Computed values

| crystal | symmetry | expt. | method | remark | volume [Å³/atom] |
|---|---|---|---|---|---|
| triclinic C14H14Cl2N2OZn | P-1 | volume = 11.29 Å³/atom (293 K, diffraction) | rVV10 | doubtful: the cell isn't fully relaxed | 10.6 |